Calculated properties

In6CuSb2 (P-62m), P-62m order with 42% unlike pairs by BEEF-vdW (remark: doubtful: it includes the strain energy of another functional's geometry) => ΔHf 0.09 eV per atom
CoRbO6I (P312) by PBEsol => wavenumber of the lowest-lying optical phonon at the Brillouin zone centre (negative if imaginary) 68.07 cm⁻¹
Sc2GeSe (Fmmm) by r²SCAN => calculated band-gap energy 0.00 eV
SnAu3 (Pmmn) by PBEsol => incompressibility 124 GPa
NiPbC2O6 (R-3m) by SevenNet-l3i5 (machine-learned potential) => incompressibility 83 GPa
Pd5Mn (Amm2) by PBEsol => volume 14.4 Å3/atom
cesium tetrafluoroaurate (CsAuF4) (P4/mmm) by LDA => volume 18.4 Å3/atom
GaPd6Ba2As (R-3m), -1.5% uniaxial strain along [0001], other dimensions held by AM05 (remark: doubtful: the average over energy may be far from the value at the Fermi level itself, and can even change the other way) => density of states within about 0.2 eV of the Fermi energy 0.299 states/eV per atom
Hg5Pt (P-62m) by HSE06 => density of states within about 0.2 eV of the Fermi energy 0.257 states/eV per atom
Al2NbW3N2 (P3m1) by MS1 => R(589 nm) 49.54 %, index of refraction n for 589 nm light 4.361, extinction coefficient k at 589 nm 2.414, index of refraction n for 193 nm light 2.167, extinction coefficient k at 193 nm 2.557
In7Pd3 (Im-3m) by MS2 (remark: doubtful) => density of states within about 0.4 eV of the Fermi energy 0.286 states/eV per atom
Pb3Mg2Se3S2 (Imm2) by M06-HF => calculated band-gap energy 5.67 eV
orthorhombic iodine (Cmce) by r²SCAN+D3(BJ) => volume 41.5 Å3/atom [experiment: volume = 41.15 Å³/atom (100 K, diffraction)]
Mn5CoNi (R3m) by r²SCAN => volume 10.4 Å3/atom
AuNaCaGeS4 (C2), -3% biaxial strain in the (010) plane by sX-LDA => calculated Eg^dir 2.342 eV
Sn4AgCo15 (P4/mmm) by LDA => net magnetic moment μ 0.88 μB per atom